First-principles data

Compound & Symmetry & Case & Method & Remark & Result & experimental value \\
\hline
TaRu8 & I4/mmm & - & GFN1-xTB (tight binding) & - & volume 14.0 Å³ per atom & - \\
trigonal ordered Ga0.5Al0.5Sb & P3m1, No. 156 & - & hybrid DFT (HSE06) & - & volume 29.1 Å³ per atom & - \\
tetragonal TaWSi4 & P4/nmm, No. 129 & - & DFT (r2SCAN) & - & lattice constant a 3.238 Å; lattice constant c 15.97 Å; density 9.466 g/cm³; mean distance to the nearest neighbour 2.623 Å & - \\
Fe2Co3PtNi2 & Pmm2 & - & HSE12s & doubtful: the cell isn't fully relaxed & magnetic moment 2.02 μB per atom & - \\
monoclinic HfV2N3 & P2_1/m, No. 11 & - & rev-vdW-DF2 & - & density of states within about 0.4 eV of the Fermi level 0.499 states/eV per atom & - \\
hexagonal CuIn6Sb2 & P-62m, No. 189 & - & DFT (r2SCAN) & - & formation energy 0.03 eV per atom & - \\
orthorhombic Ni2SnSb & Amm2, No. 38 & - & DFT (LDA) & doubtful & density of states within about 0.4 eV of the Fermi level 0.492 states/eV per atom & - \\
orthorhombic CdTiO3 & Pnma, No. 62 & - & GW (G0W0 from PBE) & - & calculated smallest direct gap 3.668 eV; median energy of the optical transitions 6.895 eV & band gap = 2.8 eV (powder, diffuse reflectance) \\
trigonal RbGeBiI6 & P312, No. 149 & - & r2SCAN+D3(BJ) & doubtful: it includes the strain energy of another functional's geometry & formation energy -0.95 eV per atom & - \\
rhombohedral GdInSe2 & R-3m, No. 166 & - & DFT (PBEsol) & - & magnetic moment 1.75 μB per atom & - \\
Ba2LaTaO6 & P21/c & -1.2% biaxial strain in the (010) plane & hybrid DFT (HSE06) & - & calculated smallest direct gap 5.207 eV; energy relative to the unstrained cell 3.547 meV/atom; mean in-plane stress, positive in tension -2.814 GPa & - \\
NiSc2S4 & Fd-3m & - & DFT (PBEsol) & not the ground state & magnetic moment 0.23 μB per atom & - \\
orthorhombic Zn5CdSiO8 & Immm, No. 71 & - & DFT (PBEsol) & - & formation energy -1.60 eV per atom & - \\
triclinic IBr3 & P-1, No. 2 & fixed ICl3 cell & vdW-DF-cx & - & hole mass (harmonic mean over directions) 1.649 m_e & - \\
orthorhombic ordered In0.5Al3.5NP3 & Pmm2, No. 25 & uniaxially strained by +2.4% along [010] & DFT (r2SCAN) & - & energy relative to the unstrained cell 4.794 meV/atom; uniaxial stress, positive in tension 3.525 GPa & - \\
orthorhombic Cu2HgSiO4 & Pmn2_1, No. 31 & - & SOGGA & - & calculated band gap 0.00 eV & - \\